DFT results

When Cs2Li4AsSb (Pmm2) is calculated with HSEsol+SOC, the volume is 28.3 Å³ per atom.
We ran GGA-PBEsol on Mg4ZnO5 (C2/m) and found that its volume is 9.4 Å³ per atom.
When MgLi4P2 (P4_2/mnm) is calculated with r2SCAN+D3(BJ), the volume is 14.4 Å³ per atom.
When SrCaCdAsSb (Cmc21) is calculated with MS1, the volume is 29.9 Å³ per atom.
When Se2Te (C2) is calculated with HSE06+D3, the volume is 30.7 Å³ per atom.
We ran PET-OMAD-S (machine-learned potential) on Ti2AlAg (P4/mmm) and found that its volume is 15.9 Å³ per atom.
We ran GGA-PBEsol on Ta4NbWC3 (P3m1) and found that its volume is 13.4 Å³ per atom.
We ran HSE on Ga5N2P2As (R3m) and found that its volume is 17.1 Å³ per atom.
When Ni2Si (P-62m) is calculated with GGA-PBEsol, the volume is 10.7 Å³ per atom. In the lab, Ni2Si (P63/mmc) shows a volume of 10.51 Å³/atom (diffraction).
We ran PET-OMat-S (machine-learned potential) on AgCuGa2O4 (P-6m2) (-1.2% biaxial strain parallel to (0001)) and found that its volume is 11.7 Å³ per atom.
When gamma-TaNO (-2.4% biaxial strain parallel to (001)) is calculated with AM05, the volume is 13.0 Å³ per atom. As measured, unstrained TaNO (C2/m) has a volume of 13.51 Å³/atom (diffraction).
We ran PET-OMAD-S+D3(BJ) (machine-learned potential) on K2NiF4-type Ca2SiO4 (I4/mmm) and found that its volume is 10.3 Å³ per atom. Experiment gives Ca2SiO4 (P21/c) a volume of 12.32 Å³/atom (diffraction).
When In2TiAlSb2P2 (P1) is calculated with r²SCAN, the volume is 27.8 Å³ per atom.
When V2Cr3 (I4/mmm) (+1% biaxial strain parallel to (110)) is calculated with MACE-MPA-0 (machine-learned potential), the volume is 12.5 Å³ per atom.
We ran HSEsol on PbGe8Si3 (P3m1) and found that its volume is 22.8 Å³ per atom.
We ran r²SCAN on Lu2C3N6 (C2/m) and found that its volume is 12.1 Å³ per atom. In experiments on Lu2C3N6 (R32), the volume is 15.16 Å³/atom (293 K, diffraction).